Relaxed structures from a DFT study of interstitial Ar in CeO2 (Fm-3m)

They can include metastable forms and reference structures, such as a clean host or a free molecule. Learned potentials proposed many of the starting structures, and made any amorphous part.

A periodic cell (ArCe20O40), relaxed in r2SCAN:
61
Lattice="-2.7188 5.4377 8.1565 8.1565 5.4377 2.7188 -8.1565 5.4377 -2.7188" pbc="T T T"
O -6.81 6.809 -1.395
O -4.092 6.795 -1.36
O -4.088 4.056 -1.331
Ce -2.715 2.717 -0.002
Ce -5.428 5.438 0.007
Ce -2.722 8.153 -0.002
O -1.347 4.059 1.324
O 1.344 4.065 1.324
O -6.71 6.715 1.273
O -1.348 9.515 1.35
O -4.072 4.077 1.368
O 4.066 4.078 1.363
O -4.048 6.815 1.369
O -1.346 6.796 1.351
O 1.375 6.809 1.393
O 4.066 6.814 1.389
O -4.045 9.498 1.369
O 1.374 9.505 1.392
Ce 0.003 2.718 2.61
Ce -2.708 5.438 2.708
Ce 2.724 5.433 2.726
Ar -8.16 8.154 2.716
Ce -5.333 8.154 2.722
Ce -0.004 8.156 2.713
Ce -2.707 10.876 2.711
O -1.443 4.157 3.988
O 1.446 4.156 3.993
O 6.81 6.813 4.043
O -1.443 12.155 3.986
O -4.042 6.808 4.061
O -1.335 6.819 4.085
O 1.352 6.817 4.099
O 4.083 6.795 4.088
O -4.046 9.504 4.06
O -1.337 9.493 4.083
O 1.35 9.493 4.097
O -4.114 12.247 4.089
O -9.605 9.591 4.162
O -6.716 9.597 4.16
Ce 0.001 5.538 5.434
Ce -2.722 8.156 5.437
Ce 2.721 8.159 5.429
Ce -0.002 10.772 5.434
Ce -5.448 10.873 5.441
Ce -2.827 13.592 5.43
O -4.082 6.796 6.78
O -1.349 6.817 6.772
O 1.337 6.822 6.784
O -4.083 9.517 6.782
O -1.351 9.49 6.771
O 1.337 9.497 6.785
O 4.046 9.502 6.81
O -4.109 12.253 6.782
O -1.442 12.149 6.879
O 1.449 12.159 6.88
Ce -2.724 5.437 8.143
Ce -2.723 10.877 8.143
Ce 0.004 8.159 8.156
Ce 2.711 10.877 8.161
Ce -0.009 13.594 8.261
O 4.045 9.496 9.502

A periodic cell (ArCe20O40, charge +2, atomic moments summing to 1.8 μB), relaxed in r2SCAN with forces of up to 0.10 eV/Å left:
61
Lattice="-2.7188 5.4377 8.1565 8.1565 5.4377 2.7188 -8.1565 5.4377 -2.7188" pbc="T T T"
O -6.826 6.808 -1.388
O -4.102 6.796 -1.352
O -4.109 4.062 -1.331
Ce -2.735 2.718 0
Ce -5.443 5.429 0.005
Ce -0.026 5.431 -0.004
Ce -2.734 8.155 0
O -1.362 4.064 1.333
O 1.333 4.068 1.329
O -6.729 6.727 1.28
O -4.088 4.078 1.365
O 4.056 4.076 1.366
O -4.067 6.81 1.374
O -1.369 6.796 1.354
O 1.353 6.805 1.39
O 4.049 6.81 1.387
O -4.064 9.5 1.374
O -1.368 9.516 1.352
O 1.355 9.505 1.389
Ce -0.003 2.721 2.603
Ce -2.731 5.444 2.71
Ce 2.712 5.442 2.724
Ce 8.13 5.445 2.715
Ar -8.174 8.156 2.719
Ce -5.337 8.156 2.732
Ce -0.026 8.156 2.71
Ce -2.731 10.868 2.709
O -1.45 4.157 3.996
O 1.429 4.156 4.002
O -1.453 12.161 3.993
O -4.067 6.808 4.067
O -1.359 6.816 4.088
O 1.333 6.816 4.096
O 4.069 6.798 4.086
O 6.796 6.811 4.051
O -4.065 9.505 4.068
O -1.359 9.498 4.087
O 1.334 9.5 4.095
O -4.124 12.242 4.087
O -9.618 9.582 4.159
O -6.735 9.587 4.163
Ce -0.016 5.561 5.436
Ce -2.744 8.155 5.448
Ce 2.711 8.157 5.428
Ce -0.017 10.751 5.438
Ce -5.458 10.881 5.448
Ce -2.855 13.592 5.426
O -4.1 6.796 6.793
O -1.366 6.811 6.781
O 1.327 6.812 6.789
O -4.1 9.514 6.791
O -1.366 9.495 6.78
O 1.327 9.497 6.788
O 4.034 9.505 6.807
O -4.125 12.248 6.783
O -1.463 12.156 6.874
O 1.419 12.157 6.881
Ce -0.005 8.156 8.164
Ce 2.699 10.868 8.166
Ce -0.03 13.591 8.275
O 4.035 9.502 9.502

A periodic cell (ArCe20O40, charge -1, atomic moments summing to 0.9 μB), relaxed in r2SCAN with forces of up to 0.18 eV/Å left:
61
Lattice="-2.7188 5.4377 8.1565 8.1565 5.4377 2.7188 -8.1565 5.4377 -2.7188" pbc="T T T"
O -6.807 6.801 -1.405
O -4.093 6.797 -1.357
O -4.086 4.069 -1.321
Ce -2.72 2.722 -0.003
Ce -5.432 5.443 0.01
Ce -2.72 8.155 -0.003
O -1.356 4.066 1.316
O 1.351 4.069 1.313
O -6.705 6.713 1.269
O -4.076 4.078 1.372
O 4.066 4.076 1.36
O -4.034 6.808 1.363
O -1.347 6.797 1.354
O 1.368 6.805 1.398
O 4.073 6.806 1.4
O -4.035 9.504 1.36
O -1.342 9.513 1.351
O 1.371 9.511 1.4
Ce 0.006 2.721 2.608
Ce -2.708 5.432 2.708
Ce 2.72 5.434 2.725
Ar -8.158 8.158 2.717
Ce -5.33 8.156 2.721
Ce 0.001 8.152 2.715
Ce -2.707 10.879 2.711
O -1.45 4.165 3.985
O 1.453 4.163 3.99
O 6.803 6.807 4.032
O -1.446 12.148 3.985
O -4.035 6.799 4.065
O -1.34 6.822 4.079
O 1.357 6.825 4.098
O 4.083 6.798 4.089
O -4.035 9.51 4.065
O -1.337 9.487 4.078
O 1.357 9.489 4.097
O -4.121 12.239 4.087
O -9.609 9.6 4.164
O -6.709 9.604 4.166
Ce 0.004 5.538 5.433
Ce -2.721 8.157 5.437
Ce 2.721 8.154 5.434
Ce 0 10.773 5.436
Ce -5.448 10.871 5.442
Ce -2.825 13.591 5.428
O -4.083 6.794 6.78
O -1.356 6.819 6.772
O 1.338 6.824 6.792
O -4.083 9.514 6.778
O -1.355 9.485 6.771
O 1.338 9.488 6.789
O 4.037 9.51 6.806
O -4.119 12.247 6.789
O -1.452 12.145 6.88
O 1.449 12.151 6.883
Ce -2.723 10.874 8.144
Ce 0 8.157 8.156
Ce 2.702 10.879 8.157
Ce -0.005 13.59 8.261
O 4.036 9.506 9.505
Ce 5.434 10.872 10.862

A periodic cell (ArCe20O40, charge +1, atomic moments summing to 0.9 μB), relaxed in r2SCAN:
61
Lattice="-2.7188 5.4377 8.1565 8.1565 5.4377 2.7188 -8.1565 5.4377 -2.7188" pbc="T T T"
O -6.809 6.809 -1.393
O -4.088 6.796 -1.357
O -4.089 4.061 -1.331
Ce -2.719 2.717 -0.003
Ce -5.43 5.433 0.003
Ce -2.719 8.156 -0.003
O -1.348 4.062 1.326
O 1.348 4.067 1.325
O -6.71 6.72 1.275
O -4.073 4.078 1.366
O 4.067 4.076 1.361
O -4.048 6.812 1.368
O -1.349 6.797 1.352
O 1.371 6.807 1.389
O 4.067 6.811 1.387
O -4.046 9.5 1.368
O -1.349 9.515 1.352
O 1.372 9.504 1.388
Ce 0.008 2.718 2.603
Ce -2.712 5.44 2.71
Ce 2.727 5.44 2.723
Ar -8.157 8.156 2.716
Ce -5.325 8.156 2.725
Ce -0.004 8.156 2.713
Ce -2.713 10.872 2.708
O -1.44 4.155 3.989
O 1.447 4.156 3.995
O 6.809 6.811 4.044
O -1.442 12.158 3.988
O -4.046 6.808 4.062
O -1.338 6.817 4.083
O 1.352 6.816 4.096
O 4.083 6.797 4.087
O -4.047 9.504 4.064
O -1.34 9.496 4.083
O 1.351 9.496 4.096
O -4.11 12.245 4.087
O -9.603 9.589 4.158
O -6.717 9.593 4.161
Ce 0.001 5.551 5.435
Ce -2.722 8.155 5.439
Ce 2.722 8.156 5.43
Ce -0.001 10.761 5.435
Ce -5.444 10.878 5.441
Ce -2.833 13.593 5.426
O -4.083 6.797 6.784
O -1.352 6.814 6.774
O 1.339 6.817 6.786
O -4.083 9.515 6.783
O -1.352 9.493 6.773
O 1.339 9.496 6.786
O 4.047 9.503 6.807
O -4.109 12.25 6.783
O -1.445 12.153 6.875
O 1.442 12.158 6.88
Ce -2.726 5.441 8.147
Ce -2.725 10.872 8.147
Ce 0.004 8.156 8.156
Ce 2.713 10.871 8.161
Ce -0.009 13.593 8.268
O 4.048 9.5 9.502

A periodic cell (ArCe20O40, charge +2, atomic moments summing to 1.8 μB), relaxed in r2SCAN with forces of up to 0.33 eV/Å left:
61
Lattice="-2.7188 5.4377 8.1565 8.1565 5.4377 2.7188 -8.1565 5.4377 -2.7188" pbc="T T T"
O -4.107 4.093 -1.361
O -4.234 6.747 -1.272
O -6.906 6.765 -1.285
Ce -2.714 2.792 -0.019
Ce -2.792 8.157 -0.022
Ce -0.034 10.874 0.039
Ce -5.504 5.407 0.061
O 1.279 4.048 1.348
O -4.096 4.05 1.339
O -1.409 4.143 1.348
O 1.353 6.79 1.295
O -6.932 6.87 1.348
O -4.133 9.503 1.309
O -1.409 9.52 1.332
O -4.165 6.795 1.405
O -1.405 6.844 1.378
O 1.328 9.507 1.373
Ce 2.677 5.411 2.644
Ce -2.765 10.839 2.62
Ce -0.103 2.819 2.706
Ce -2.761 5.527 2.73
Ce -5.501 8.204 2.723
Ce -0.017 8.175 2.7
O 1.385 6.805 4.007
O 4.073 6.764 3.996
O -1.403 9.636 4.015
O -4.083 12.236 3.976
O -1.514 12.38 3.998
O 1.299 4.121 4.063
O -1.419 4.172 4.089
O 6.746 6.826 4.06
O -4.076 6.93 4.138
O -1.351 6.894 4.107
O 1.33 9.529 4.113
O -9.575 9.57 4.076
O -6.848 9.563 4.074
O -4.126 9.582 4.058
Ce 2.825 8.037 5.223
Ce -0.261 11.155 5.242
Ce -0.058 5.459 5.414
Ce -2.692 8.276 5.436
Ce -2.836 13.729 5.439
Ce -5.491 10.877 5.455
O 1.235 6.84 6.717
Ar 1.245 9.638 6.745
O -1.437 12.349 6.707
O -4.037 6.906 6.828
O -4.103 9.581 6.775
O -1.379 9.602 6.766
O 4.05 9.69 6.761
O 1.321 12.272 6.783
O -1.404 6.827 6.868
O -4.092 12.261 6.861
O 2.653 7.815 7.802
Ce -2.756 10.934 8.131
Ce -0.019 13.631 8.136
Ce -0.213 8.001 8.346
Ce 2.863 11.126 8.288
O 1.276 9.521 9.464
O 4.028 9.621 9.533
O 1.39 12.278 9.502

A periodic cell (ArCe39O78), relaxed in r2SCAN:
118
Lattice="-8.1565 5.4377 8.1565 -8.1565 -8.1565 5.4377 8.1565 5.4377 8.1565" pbc="T T T"
O -1.355 -1.366 1.355
Ce -2.712 -0.006 2.714
O -3.988 1.272 3.986
O -4.074 -4.079 4.078
O -4.09 -1.394 4.092
O -1.358 -1.363 4.08
O -1.32 1.369 4.094
O 1.37 1.358 4.078
Ce -5.438 -5.428 5.44
Ce -2.713 -2.731 5.44
Ce -5.438 -0.114 5.439
Ce 0.014 -0.007 5.442
Ar -5.439 2.715 5.439
Ce -2.604 2.718 5.438
Ce 2.719 2.718 5.438
O -6.795 -6.801 6.796
O -6.797 -4.093 6.798
O -4.079 -4.093 6.799
O -6.784 -1.401 6.785
O -4.091 -1.401 6.785
O -1.364 -1.355 6.791
O -1.319 1.374 6.788
O 1.37 1.36 6.799
O -1.32 4.069 6.782
O 1.37 4.079 6.796
O 4.067 4.079 6.797
O -6.888 1.266 6.885
O -3.987 1.267 6.885
O -6.888 4.164 6.889
O -3.988 4.166 6.888
Ce -8.143 -5.442 8.15
Ce 2.719 5.429 8.143
Ce -5.438 -2.733 8.165
Ce -8.164 -0.006 8.162
Ce -2.712 -0.005 8.162
Ce 0.014 2.723 8.163
Ce -5.438 2.72 8.27
O -9.476 -4.094 9.525
O -6.787 -4.079 9.515
O -4.089 -4.079 9.515
O -9.521 -1.365 9.523
O -6.794 -1.359 9.512
O -4.081 -1.359 9.513
O -1.354 -1.365 9.522
O -9.517 1.361 9.518
O -1.359 1.361 9.519
O 1.36 1.374 9.515
O -1.364 4.071 9.511
O 1.362 4.082 9.517
O 4.076 4.082 9.516
O -6.786 1.373 9.551
O -4.09 1.373 9.55
O -6.784 4.065 9.556
O -4.092 4.065 9.557
Ce -8.143 -2.713 10.871
Ce -2.733 -2.712 10.871
Ce -10.87 0.012 10.873
Ce -5.438 -0.003 10.885
Ce -0.006 0.012 10.873
Ce -8.162 2.72 10.888
Ce -2.713 2.721 10.887
Ce 2.719 2.709 10.873
Ce -5.438 5.445 10.889
Ce -0.007 5.432 10.87
O 1.268 6.709 12.143
O -9.514 -1.357 12.232
O -6.798 -1.361 12.22
O -4.078 -1.361 12.22
O -1.361 -1.357 12.233
O -12.247 -1.325 12.221
O -9.516 1.359 12.235
O -6.8 1.359 12.235
O -4.075 1.359 12.235
O -1.359 1.359 12.235
O 1.356 1.359 12.235
O 1.372 4.043 12.248
O -6.797 4.079 12.249
O -4.078 4.079 12.248
O -1.361 4.075 12.237
O -4.089 6.795 12.235
O -1.4 6.806 12.249
Ce -10.868 -2.713 13.599
Ce -0.007 -2.714 13.599
Ce -8.162 -0.002 13.582
Ce -2.713 -0.002 13.582
Ce -5.438 2.721 13.584
Ce -0.006 2.706 13.596
Ce -2.733 5.431 13.598
Ce -0.116 8.156 13.594
O -6.783 -1.347 14.912
O -4.091 -1.347 14.913
O -6.785 1.346 14.92
O -4.089 1.346 14.919
O -1.354 4.083 14.946
O -1.4 6.812 14.944
O -1.4 9.506 14.938
O -12.237 -1.364 14.952
O -9.511 -1.353 14.959
O -1.364 -1.353 14.958
O -9.517 1.357 14.951
O -1.358 1.358 14.951
O -6.794 4.077 14.957
O -4.081 4.078 14.957
O -4.088 6.797 14.954
Ce -5.437 -0.001 16.2
Ce -10.89 -0.005 16.306
Ce -8.163 2.724 16.307
Ce -2.712 2.724 16.307
Ce -5.438 5.451 16.305
Ce -2.733 8.16 16.32
O -6.887 1.451 17.585
O -3.989 1.451 17.586
O -9.556 1.344 17.682
O -6.784 4.119 17.685
O -4.091 4.119 17.684
O -4.079 6.811 17.671
Ce -5.437 2.831 19.03
O -6.785 4.111 20.377

A periodic cell (ArCe39O78, charge +2, atomic moments summing to 1.8 μB), relaxed in r2SCAN:
118
Lattice="-8.1565 5.4377 8.1565 -8.1565 -8.1565 5.4377 8.1565 5.4377 8.1565" pbc="T T T"
O -1.459 -1.246 1.261
Ce -2.774 0.073 2.722
O -1.389 -1.313 3.994
O -4.07 -4.075 4.082
O -4.087 -1.347 4.073
O -4.1 1.391 4.09
O -1.37 1.392 4.065
O 1.349 1.357 4.073
Ce -5.443 -5.447 5.433
Ce -2.719 -2.728 5.412
Ce -5.427 0.002 5.445
Ce 0.025 0.011 5.41
Ce -2.728 2.722 5.44
Ce 2.698 2.733 5.442
O -1.297 -1.395 6.731
O -6.817 -6.784 6.789
O -6.801 -4.08 6.794
O -4.094 -4.094 6.788
O -6.771 -1.356 6.801
O -4.038 -1.375 6.767
O -1.346 1.339 6.772
O -6.79 1.365 6.825
O -4.066 1.355 6.788
O 1.353 1.382 6.798
O -6.792 4.093 6.768
O -4.095 4.065 6.813
O -1.377 4.063 6.805
O 1.345 4.106 6.815
O 4.06 4.097 6.795
Ce -8.164 -5.431 8.145
Ce -5.435 -2.756 8.108
Ce -2.655 -0.01 8.089
Ce -5.457 2.708 8.146
Ce -8.131 0.021 8.165
Ce -0.015 2.717 8.163
Ce -2.787 5.387 8.171
Ce 2.694 5.418 8.195
O -6.807 -4.082 9.52
O -4.083 -4.086 9.517
O -9.505 -4.042 9.536
O -6.717 -1.373 9.488
O -4.005 -1.406 9.45
O -1.315 -1.375 9.466
O -4.049 1.294 9.464
O -1.353 1.344 9.504
O -9.549 1.448 9.486
O -6.786 1.368 9.55
O 1.358 1.371 9.522
O -1.395 4.048 9.531
O -6.887 4.117 9.464
O 1.333 4.065 9.53
O 4.024 4.1 9.506
O -9.465 -1.311 9.579
O -4.143 4.035 9.55
Ce -5.262 -0.127 10.673
Ce -8.375 2.946 10.655
Ce -2.651 -2.767 10.833
Ce -8.166 -2.74 10.879
Ce -10.877 0.021 10.909
Ce 0.006 0.014 10.856
Ce -2.714 2.714 10.886
Ce 2.712 2.731 10.887
Ce -5.465 5.444 10.889
Ce -0.016 5.385 10.944
O -4.005 -1.389 12.146
O -6.897 -1.342 12.181
O -1.358 -1.335 12.199
O -9.511 1.366 12.235
Ar -6.869 1.434 12.205
O -1.352 1.36 12.247
O 1.364 1.365 12.238
O -4.046 1.468 12.185
O -6.797 4.076 12.218
O -12.25 -1.367 12.252
O -9.565 -1.389 12.326
O -4.052 4.149 12.311
O -1.355 4.074 12.273
O 1.36 4.075 12.254
O -4.095 6.818 12.252
O -1.361 6.805 12.268
O 1.364 6.802 12.267
O -5.452 -0.379 13.259
Ce -0.006 -2.643 13.526
Ce -2.709 0.052 13.595
Ce 0.009 2.724 13.613
Ce -2.667 5.497 13.619
Ce 0.021 8.164 13.593
Ce -8.358 -0.176 13.801
Ce -5.233 2.906 13.761
O -1.366 -1.288 14.917
O -6.819 1.368 14.925
O -1.356 9.529 14.911
O -12.281 -1.388 14.971
O -9.614 -1.43 15.034
O -6.922 -1.416 15.045
O -4.051 -1.351 15.024
O -9.554 1.294 14.976
O -4.04 1.443 14.983
O -1.361 1.394 14.969
O -6.709 4.115 14.963
O -1.314 4.107 15.003
O -3.997 4.155 15.034
O -4.086 6.834 14.957
O -1.35 6.822 14.962
Ce -5.456 0.023 16.307
Ce -8.122 2.714 16.295
Ce -2.78 8.182 16.262
Ce -10.942 -0.011 16.356
Ce -2.666 2.749 16.378
Ce -5.437 5.494 16.367
O -6.782 1.365 17.641
O -9.505 1.356 17.66
O -4.069 1.376 17.679
O -6.772 4.087 17.665
O -4.043 4.104 17.709
O -4.086 6.821 17.684
Ce -5.427 2.733 19.022
O -6.801 4.095 20.371

A periodic cell (ArCe39O78, charge -1, atomic moments summing to 0.9 μB), relaxed in r2SCAN:
118
Lattice="-8.1565 5.4377 8.1565 -8.1565 -8.1565 5.4377 8.1565 5.4377 8.1565" pbc="T T T"
O -1.357 -1.366 1.356
Ce -2.712 -0.005 2.715
O -3.98 1.276 3.984
O -4.075 -4.078 4.079
O -4.085 -1.398 4.087
O -1.355 -1.361 4.082
O -1.313 1.369 4.093
O 1.373 1.359 4.08
Ce -8.163 -8.149 5.444
Ce -5.437 -5.428 5.44
Ce -2.714 -2.729 5.438
Ce -5.437 -0.109 5.438
Ce 0.016 -0.006 5.441
Ar -5.437 2.716 5.44
Ce -2.605 2.719 5.438
Ce 2.719 2.72 5.437
O -6.793 -6.799 6.799
O -6.796 -4.093 6.798
O -4.078 -4.094 6.799
O -6.79 -1.404 6.789
O -4.086 -1.407 6.788
O -1.362 -1.353 6.791
O -1.312 1.375 6.789
O 1.372 1.362 6.799
O -1.315 4.071 6.785
O 1.372 4.08 6.795
O 4.066 4.08 6.795
O -6.895 1.27 6.884
O -3.98 1.269 6.886
O -6.893 4.168 6.887
O -3.982 4.169 6.887
Ce -8.14 -5.441 8.15
Ce -5.437 -2.731 8.164
Ce -8.164 -0.004 8.163
Ce -2.712 -0.003 8.162
Ce 0.017 2.724 8.163
Ce -5.439 2.721 8.266
O -9.471 -4.091 9.524
O -6.784 -4.078 9.516
O -4.089 -4.079 9.515
O -9.521 -1.364 9.525
O -6.793 -1.36 9.513
O -4.082 -1.358 9.512
O -1.355 -1.363 9.523
O -9.519 1.364 9.519
O -1.357 1.365 9.52
O 1.36 1.377 9.514
O -1.363 4.072 9.51
O 1.362 4.084 9.514
O 4.075 4.084 9.513
O -6.791 1.37 9.556
O -4.085 1.37 9.555
O -6.789 4.07 9.564
O -4.087 4.07 9.563
Ce -8.141 -2.711 10.871
Ce -2.734 -2.711 10.872
Ce -10.87 0.014 10.874
Ce -5.438 -0.001 10.885
Ce -0.004 0.014 10.875
Ce -8.161 2.722 10.889
Ce -2.715 2.722 10.888
Ce 2.72 2.711 10.873
Ce -5.438 5.445 10.889
Ce -0.006 5.433 10.87
O 1.264 6.712 12.14
O -9.514 -1.356 12.232
O -6.798 -1.359 12.218
O -4.079 -1.359 12.219
O -1.362 -1.354 12.232
O -12.244 -1.321 12.225
O -9.516 1.36 12.236
O -6.799 1.36 12.237
O -4.076 1.361 12.236
O -1.36 1.361 12.234
O 1.356 1.359 12.236
O 1.367 4.039 12.243
O -1.362 4.077 12.237
O -4.089 6.798 12.236
O -1.404 6.804 12.244
O -6.796 4.08 12.254
O -4.078 4.08 12.251
Ce -10.869 -2.712 13.599
Ce -5.437 -2.724 13.58
Ce -8.161 0.001 13.582
Ce -2.714 0 13.582
Ce -5.437 2.723 13.586
Ce -0.004 2.708 13.596
Ce -2.734 5.433 13.598
Ce -0.113 8.157 13.595
O -6.787 -1.348 14.905
O -4.088 -1.349 14.907
O -6.79 1.351 14.918
O -4.086 1.352 14.915
O -1.357 4.084 14.946
O -1.406 6.81 14.946
O -1.405 9.512 14.944
O -12.237 -1.364 14.953
O -9.512 -1.351 14.957
O -1.363 -1.35 14.959
O -9.518 1.357 14.952
O -1.356 1.358 14.952
O -6.792 4.08 14.959
O -4.082 4.081 14.959
O -4.09 6.8 14.953
Ce -5.437 0 16.205
Ce -10.89 -0.003 16.307
Ce -8.163 2.725 16.307
Ce -2.712 2.724 16.308
Ce -5.437 5.453 16.306
Ce -2.734 8.162 16.32
O -6.891 1.454 17.588
O -3.985 1.454 17.587
O -9.56 1.348 17.68
O -6.786 4.124 17.684
O -4.089 4.124 17.684
O -4.079 6.812 17.672
Ce -5.437 2.828 19.032
O -6.787 4.116 20.379

A periodic cell (ArCe39O78, charge +1, atomic moments summing to 0.9 μB), relaxed in r2SCAN:
118
Lattice="-8.1565 5.4377 8.1565 -8.1565 -8.1565 5.4377 8.1565 5.4377 8.1565" pbc="T T T"
O -1.354 -1.366 1.355
Ce -2.712 -0.006 2.713
O -3.989 1.271 3.985
O -4.076 -4.078 4.078
O -4.089 -1.394 4.092
O -1.359 -1.362 4.08
O -1.319 1.369 4.094
O 1.369 1.358 4.078
Ce -8.163 -8.15 5.444
Ce -5.438 -5.427 5.443
Ce -2.713 -2.731 5.44
Ce -5.438 -0.114 5.436
Ce 0.015 -0.008 5.441
Ar -5.438 2.716 5.439
Ce -2.606 2.719 5.438
Ce 2.719 2.719 5.438
O -6.794 -6.8 6.797
O -6.798 -4.092 6.798
O -4.078 -4.092 6.799
O -6.783 -1.399 6.786
O -4.092 -1.4 6.785
O -1.363 -1.355 6.791
O -1.32 1.374 6.788
O 1.37 1.36 6.798
O -1.319 4.069 6.782
O 1.369 4.079 6.796
O 4.068 4.08 6.797
O -6.89 1.268 6.885
O -3.985 1.268 6.885
O -6.887 4.166 6.889
O -3.989 4.167 6.889
Ce -8.142 -5.442 8.149
Ce -5.438 -2.732 8.166
Ce -8.165 -0.006 8.164
Ce -2.71 -0.006 8.164
Ce 0.015 2.723 8.164
Ce -5.438 2.724 8.271
O -9.478 -4.093 9.525
O -6.787 -4.079 9.516
O -4.089 -4.079 9.515
O -9.52 -1.364 9.523
O -6.795 -1.359 9.512
O -4.08 -1.358 9.513
O -1.355 -1.365 9.522
O -9.518 1.362 9.518
O -4.091 1.373 9.55
O -1.358 1.362 9.519
O 1.359 1.372 9.515
O -1.364 4.072 9.51
O 1.363 4.082 9.516
O 4.075 4.081 9.515
O -6.785 1.373 9.551
O -6.785 4.066 9.557
O -4.091 4.066 9.558
Ce -8.141 -2.711 10.872
Ce -2.735 -2.711 10.872
Ce -10.87 0.012 10.873
Ce -5.438 -0.004 10.885
Ce -0.006 0.012 10.873
Ce -8.162 2.721 10.887
Ce -2.714 2.721 10.887
Ce 2.719 2.708 10.87
Ce -5.438 5.445 10.89
Ce -0.007 5.431 10.869
O 1.268 6.708 12.143
O -9.515 -1.357 12.232
O -6.797 -1.361 12.221
O -4.079 -1.361 12.22
O -1.36 -1.357 12.233
O -12.246 -1.324 12.222
O -9.516 1.359 12.235
O -6.801 1.359 12.234
O -4.074 1.359 12.236
O -1.36 1.359 12.235
O 1.357 1.359 12.235
O 1.371 4.043 12.248
O -6.797 4.079 12.249
O -4.079 4.079 12.248
O -1.36 4.076 12.237
O -4.088 6.796 12.235
O -1.4 6.806 12.249
Ce -10.869 -2.713 13.6
Ce -5.438 -2.727 13.579
Ce -8.162 -0.002 13.582
Ce -2.714 -0.002 13.582
Ce -5.438 2.723 13.584
Ce -0.006 2.707 13.597
Ce -2.734 5.43 13.597
Ce -0.114 8.156 13.594
O -6.785 -1.348 14.911
O -4.09 -1.347 14.912
O -6.785 1.346 14.92
O -4.09 1.346 14.92
O -1.355 4.083 14.947
O -1.399 6.812 14.945
O -1.4 9.507 14.938
O -12.238 -1.364 14.953
O -9.511 -1.353 14.959
O -1.364 -1.353 14.958
O -9.517 1.357 14.951
O -1.357 1.358 14.951
O -6.795 4.077 14.957
O -4.08 4.078 14.957
O -4.089 6.798 14.954
Ce -5.437 -0.005 16.199
Ce -10.89 -0.004 16.305
Ce -8.165 2.724 16.305
Ce -2.71 2.725 16.306
Ce -5.438 5.45 16.304
Ce -2.734 8.161 16.321
O -6.89 1.449 17.585
O -3.986 1.45 17.586
O -9.555 1.345 17.682
O -6.783 4.118 17.685
O -4.092 4.118 17.684
O -4.078 6.81 17.671
Ce -5.438 2.832 19.034
O -6.786 4.113 20.377

A periodic cell (ArCe20O40, charge +2, net moment 2 μB), relaxed in HSE06:
61
Lattice="-2.7188 5.4377 8.1565 8.1565 5.4377 2.7188 -8.1565 5.4377 -2.7188" pbc="T T T"
O -4.237 6.742 -1.263
O -6.902 6.761 -1.289
Ce -2.708 2.801 -0.013
Ce -2.796 8.156 -0.016
Ce -0.036 10.869 0.04
Ce -5.5 5.398 0.064
O -4.101 4.036 1.335
O 3.985 4.075 1.335
O 1.354 6.777 1.28
O -6.943 6.865 1.349
O -4.124 9.498 1.318
O -1.411 9.523 1.332
O 1.28 4.035 1.352
O -1.408 4.145 1.351
O -4.167 6.785 1.419
O -1.409 6.851 1.391
O 1.322 9.502 1.368
Ce 2.682 5.397 2.634
Ce -2.766 10.839 2.616
Ce -0.108 2.822 2.702
Ce -2.761 5.526 2.741
Ce -5.502 8.205 2.729
Ce -0.015 8.17 2.696
O 1.388 6.802 3.993
O 4.064 6.762 3.996
O -1.404 9.647 4.012
O -4.082 12.247 3.967
O -1.512 12.386 3.999
O 1.303 4.119 4.066
O -1.405 4.175 4.09
O 6.743 6.824 4.056
O -4.074 6.936 4.147
O -1.346 6.9 4.119
O 1.341 9.515 4.089
O -9.575 9.575 4.07
O -6.848 9.565 4.076
O -4.126 9.587 4.057
Ce 2.82 8.023 5.21
Ce -0.276 11.177 5.232
Ce -0.058 5.46 5.415
Ce -2.691 8.288 5.438
Ce -2.841 13.746 5.438
Ce -5.486 10.877 5.451
O 1.235 6.829 6.714
Ar 1.25 9.636 6.748
O -1.437 12.356 6.692
O -4.041 6.909 6.828
O -6.827 9.527 6.786
O -4.116 9.583 6.774
O -1.406 9.608 6.76
O 4.078 9.705 6.771
O 1.327 12.297 6.786
O -1.406 6.833 6.885
O -4.094 12.266 6.876
O 2.652 7.784 7.78
Ce -2.77 10.939 8.126
Ce -0.018 13.629 8.131
Ce 2.882 11.139 8.294
Ce -0.213 7.986 8.357
O 4.033 9.625 9.533
O 1.405 12.279 9.499

A periodic cell (ArCe20O40, charge +1, net moment 1 μB), relaxed in HSE06 with forces of up to 0.15 eV/Å left:
61
Lattice="-2.7188 5.4377 8.1565 8.1565 5.4377 2.7188 -8.1565 5.4377 -2.7188" pbc="T T T"
O -6.807 6.789 -1.434
O -4.087 4.054 -1.335
O -4.102 6.801 -1.349
Ce -2.716 2.715 -0.003
Ce -5.448 5.441 -0.001
Ce -2.733 8.173 -0.006
O -6.702 6.741 1.233
O 1.338 4.036 1.3
O -1.368 6.796 1.347
O -1.34 9.517 1.345
O -4.078 4.115 1.36
O -1.362 4.066 1.393
O 4.052 4.093 1.365
O -4.039 6.822 1.379
O 1.371 6.79 1.411
O 4.075 6.822 1.383
O -4.031 9.5 1.375
O 1.379 9.483 1.419
Ce 0.059 2.658 2.53
Ce -2.762 5.504 2.645
Ce 2.729 5.438 2.743
Ce -0.007 8.147 2.713
Ar -8.216 8.202 2.663
Ce -5.34 8.197 2.722
Ce -2.692 10.875 2.717
O 1.478 4.182 3.986
O -4.063 6.826 4.028
O 6.827 6.82 4.02
O -1.433 12.076 3.985
O -1.395 4.056 4.064
O -1.349 6.735 4.065
O 1.353 6.848 4.13
O 4.093 6.815 4.1
O -1.338 9.43 4.079
O -4.048 9.51 4.073
O 1.346 9.507 4.111
O -4.119 12.255 4.121
O -9.624 9.593 4.201
O -6.724 9.622 4.153
Ce -2.723 8.145 5.437
Ce 2.748 8.18 5.432
Ce -0.002 10.751 5.423
Ce 0.053 5.617 5.48
Ce -5.463 10.856 5.452
Ce -2.901 13.534 5.491
O -1.323 6.836 6.748
O -4.077 6.778 6.754
O 1.353 6.843 6.799
O -4.074 9.501 6.808
O -1.329 9.501 6.755
O 1.373 9.515 6.789
O 4.115 9.521 6.795
O -4.136 12.231 6.8
O -1.478 12.159 6.894
O 1.411 12.192 6.857
Ce -2.719 10.869 8.147
Ce 2.696 10.903 8.142
Ce -2.722 16.281 8.12
Ce 0.027 8.174 8.152
Ce -0.02 13.589 8.283
O 4.017 9.468 9.489
